DFT results

1. PbCl4 [I-42m], at 3 GPa: sX-LDA calculated smallest direct gap 2.231 eV
2. ZrNiGe half-Heusler, (001) plane strained biaxially by +3%, remaining dimensions unchanged: HSE calculated smallest direct gap 1.336 eV, E(ε) − E(0) 30.67 meV per atom, mean in-plane stress σ∥ (positive = tensile) 9.257 GPa
3. beta-TeO3, under biaxial strain of +1.2% in the (0001) plane: HSE calculated smallest direct gap 2.864 eV
4. Rb3NaI4 [Cmmm, #65]: SCAN calculated smallest direct gap 4.198 eV
5. HfSn2SSe5 [P3m1, #156]: rVV10 calculated smallest direct gap 0.776 eV
6. Hg3Te2F2 [I2_13, #199]: MS1 calculated smallest direct gap 1.604 eV
7. SrAcGaO4 [I4mm, #107]: HSE calculated smallest direct gap 5.075 eV
8. orthorhombic AgCNS, under biaxial strain of -3% in the (001) plane: TM (remark: doubtful: it relaxed to a cell whose proportions differ from the given one's by over 8%) calculated smallest direct gap 2.493 eV
9. KAg3ZrSe4 [P-43m, #215], uniaxial strain ∥ [110]: +1.6%: GGA-PBEsol calculated smallest direct gap 1.652 eV
10. B7NAs6 [I-4m2, #119]: GGA-PBEsol calculated smallest direct gap 0.203 eV
11. β-Ga2O3 [C2/m], +2.4% biaxial strain in the (100) plane, other dimensions held: B3PW91 calculated smallest direct gap 4.039 eV; vs experimental value: unstrained Ga2O3 (β, C2/m): smallest direct gap = 4.9 eV (ARPES)
12. BiSb3S2Te4 [R3m, #160]: HSE06+D3(BJ) calculated smallest direct gap 0.731 eV, mh* (harmonic average over directions) 0.143 m₀
13. Ge2C3 [C2/m, #12], at the lattice parameters of Si2C3: WC calculated smallest direct gap 0.625 eV
14. HfTiS3Se [Cm, #8]: HSE06+D3(BJ) calculated smallest direct gap 0.871 eV
15. In2GaAlAs3P [Cm, #8], under biaxial strain of +2% in the (001) plane: GGA-PBEsol calculated smallest direct gap 0.325 eV
16. LaO2 [C2/m, #12]: HSE calculated smallest direct gap 5.397 eV
17. In2SnTe [I-42d]: r²SCAN+D3(BJ) (remark: doubtful: the gap is so narrow that the bands may be crossed or inverted) calculated smallest direct gap 0.118 eV
18. SrSiN2 [I-42d, #122], at the lattice parameters of SrGeN2: evGW0@PBEsol calculated smallest direct gap 4.359 eV; vs experimental value: unstrained SrSiN2 (P21/c): optical gap = 4.2 eV (roughly, at an unstated temperature)
19. Se2Br [C2/m, #12], at the lattice parameters of Se2Cl: TM calculated smallest direct gap 1.130 eV
20. vacancy-ordered double perovskite Cs2TiI6: HSE12 calculated smallest direct gap 2.330 eV
21. YBiV2O8 [I-4m2, #119]: DD-r²SCANH+SOC calculated smallest direct gap 4.742 eV; vs experimental value: Bi0.5Y0.5VO4 (alloy, I41/amd): band gap = 2.7 eV (diffuse reflectance onset)
22. AgGaSeTe [Cc, #9], at 1.5 gigapascals: r²SCAN calculated smallest direct gap 0.844 eV
23. KLiTa2O6 [Pmm2, #25]: GGA-PBEsol calculated smallest direct gap 2.245 eV
24. Cd2MgTe3 [Imm2]: revTPSS calculated smallest direct gap 1.457 eV
25. YGaN2 [P2/m, #10]: HSE calculated smallest direct gap 2.037 eV, Voigt–Reuss–Hill shear modulus 85.88 GPa, E_Hill 222.0 GPa, VRH Poisson's ratio 0.292, polycrystalline longitudinal sound velocity 6.754 km/s, polycrystalline transverse sound velocity 3.658 km/s
26. In5SnSb3Te [P1, #1], uniaxial strain ∥ [010]: -3.6%: HSE calculated smallest direct gap 0.230 eV
27. TiRhAs [F-43m, #216], uniaxial strain ∥ [111]: +2%: HSE calculated smallest direct gap 2.391 eV, E(ε) − E(0) 3.974 meV per atom, uniaxial tensile stress (negative in compression) 4.185 GPa
28. BaCu2O2 [I41/amd]: HSE calculated smallest direct gap 2.675 eV
29. CdHg2Te3 [I-4m2, #119]: r²SCAN+D3(BJ) (remark: doubtful: the gap is so narrow that the bands may be crossed or inverted) calculated smallest direct gap 0.061 eV
30. K6OTe2 [Fm-3m, #225]: DD-r²SCANH calculated smallest direct gap 3.090 eV
31. MgSbO2F [P2_1/m, #11], +2% strain along [001], no Poisson relaxation: HSE calculated smallest direct gap 4.815 eV
32. Sr2CN2F2 [P-3m1, #164], uniaxial strain ∥ [1-100]: +0.5%: HSE calculated smallest direct gap 4.956 eV, E(ε) − E(0) 0.093 meV per atom, uniaxial tensile stress (negative in compression) 0.352 GPa